Computed values

At the rev-vdW-DF2 level, Cl substituting for C (site 2 of 3) in ZrTa4C5 [R-3m] (1 in 20) shows a density of electronic states g(E) within roughly 0.4 eV on either side of the Fermi level of 0.296 states/eV per atom.
At the PBE+D3(BJ) level, a freestanding sheet of HfSSe [R3m] (2L) shows an average nearest-neighbor distance of 2.599 Å, a thickness d from the bottommost to the topmost atom of 9.461 Å and an average interlayer spacing of 6.216 Å.
At the DFT-PBEsol level, LiMgVO₄ [Cmcm] shows a theoretical largest gap near E_F of 3.314 eV and a theoretical energy gap between occupied and unoccupied states of 3.314 eV. As measured, LiMgVO4 (Cmcm) has a band gap of 3.43 eV (powder, UV-Vis diffuse reflectance).
At the DFT (LDA) level, a neutral Ge vacancy (VGe) in Si₇Ge [P4̄3m] (32-atom supercell, Si-rich conditions) (remark: doubtful: it includes the strain energy of another functional's geometry) shows an E_f of 4.0 eV.
At the DFT-r2SCAN level, a neutral B vacancy (VB) in Fe₂Co₂₁B₆ [Fm3̄m] (29-atom host supercell, chemical potentials taken from the elemental phases) (remark: doubtful: it includes the strain energy of another functional's geometry) shows an E_f of 1.5 eV.
At the SevenNet-l3i5+D3(BJ) (machine-learned potential) level, a neutral C-on-Si antisite in SiC [I-4m2] (under +1% of biaxial strain in the (001) plane, 32-atom cell, Si-rich) shows an E_f of 5.0 eV.
According to MACE-MPA-0 (machine-learned potential), Fe₂Co₆PdPtNi₆ [I4mm] has a bulk modulus of 195 GPa.
According to DFT-PBEsol, P replacing N (PN) (next to 3 Mo and 3 Ta) in TaWMoN₃ [P3m1] (1 in every 12 substituted) (remark: doubtful: it includes the strain energy of another functional's geometry) has a substitution energy of 2.2 eV.